Simulation summary

Q: What does SCAN give for a nanosheet of HfSnSe2S2 (remark: doubtful: it includes the strain energy of another functional's geometry)?
A: The formation energy from the elements is -0.9 eV atom⁻¹.

Q: What does PET-OMat-S (machine-learned potential) give for TiTa2Ru3 [P4/mmm]?
A: The formation energy from the elements is -0.5 eV atom⁻¹.

Task: estimate the MACE-MPA-0 (machine-learned potential) result for TaVC [P3m1].
Answer: formation energy from the elements -0.6 eV atom⁻¹

Q: What does WC give for β-quartz GeO2 [P6222] (remark: doubtful: it includes the strain energy of another functional's geometry)?
A: The formation energy from the elements is -1.5 eV atom⁻¹.
Experimentally, GeO2 (phase not stated) has a formation enthalpy of -580 kJ/mol (298 K).

Q: What does SevenNet-l3i5 (machine-learned potential) give for trigonal PbAs2O6 [P-31m, no. 162]?
A: The formation energy from the elements is -1.3 eV atom⁻¹.

Q: What does PBE give for a sheet of Mo3SeS5?
A: The formation energy from the elements is -0.9 eV atom⁻¹.

Task: estimate the rev-vdW-DF2 result for a nanosheet of trigonal Ge3SSeTe [P3m1, no. 156] (1L).
Answer: formation energy from the elements -0.1 eV atom⁻¹

Task: estimate the PET-OMAD-S (machine-learned potential) result for orthorhombic VWN2 [Imm2, no. 44].
Answer: formation energy from the elements -1.0 eV atom⁻¹

Q: What does PBE give for tetragonal Sr2TiSnO6 [P4/mmm, no. 123]?
A: The formation energy from the elements is -2.6 eV atom⁻¹.

Q: What does r²SCAN+rVV10 give for orthorhombic ordered W0.5Mo0.5O3 [Pmn21, no. 31] (remark: doubtful: it includes the strain energy of another functional's geometry)?
A: The formation energy from the elements is -2.2 eV atom⁻¹.

Q: What does MACE-MPA-0 (machine-learned potential) give for orthorhombic ordered Si2.5Ge0.5C2 [Imm2, no. 44]?
A: The formation energy from the elements is 0.0 eV atom⁻¹.

Task: estimate the PBE result for Cr8CN3 [C222].
Answer: formation energy from the elements -0.3 eV atom⁻¹

Task: estimate the PBEsol result for monoclinic In2Ga3As3N2 [C2, no. 5].
Answer: formation energy from the elements -0.2 eV atom⁻¹

Q: What does PBEsol give for orthorhombic CaCdS2O8 [Amm2, no. 38]?
A: The formation energy from the elements is -1.9 eV atom⁻¹.

Task: estimate the PET-OMat-S+D3(BJ) (machine-learned potential) result for In2GaAs2Sb [Imm2].
Answer: formation energy from the elements -0.1 eV atom⁻¹

Q: What does PBE+D3(BJ) give for hexagonal CaAgAs [P-62m, no. 189] (remark: doubtful: it includes the strain energy of another functional's geometry)?
A: The formation energy from the elements is -0.8 eV atom⁻¹.

Task: estimate the r2SCAN result for orthorhombic TiGe3O8 [Immm, no. 71] (remark: doubtful: it includes the strain energy of another functional's geometry).
Answer: formation energy from the elements -2.2 eV atom⁻¹

Q: What does PET-MAD-S 1.6 (machine-learned potential) give for HfGeTe4 [Cmc21] (remark: doubtful: it includes the strain energy of another functional's geometry)?
A: The formation energy from the elements is -0.5 eV atom⁻¹.

Q: What does LDA give for Sb2Se3 [Pnma] (remark: doubtful: it includes the strain energy of another functional's geometry)?
A: The formation energy from the elements is -0.3 eV atom⁻¹.
In the lab, it shows a formation enthalpy of -127.7 kJ/mol (298 K).

Q: What does SevenNet-0+D3(BJ) (machine-learned potential) give for tetragonal strontium titanium oxide [I4/mcm, no. 140]?
A: The formation energy from the elements is -3.3 eV atom⁻¹.
In experiments on SrTiO3 (perovskite, Pm-3m), the formation enthalpy is -1653 kJ/mol (galvanic cell measurements).

Task: estimate the LDA result for orthorhombic ordered In0.5Al0.5N [Pmn21, no. 31] (remark: doubtful: it includes the strain energy of another functional's geometry).
Answer: formation energy from the elements -1.0 eV atom⁻¹

Q: What does PBE give for orthorhombic ordered Ta0.5Nb0.5N [Imm2, no. 44]?
A: The formation energy from the elements is -1.2 eV atom⁻¹.

Task: estimate the r2SCAN result for monoclinic BiSbTe3 [P2/m, no. 10] (remark: doubtful: it includes the strain energy of another functional's geometry).
Answer: formation energy from the elements -0.2 eV atom⁻¹

Q: What does r2SCAN give for rhombohedral TiBiRu2O6 [R3, no. 146] (remark: doubtful: it includes the strain energy of another functional's geometry)?
A: The formation energy from the elements is -1.6 eV atom⁻¹.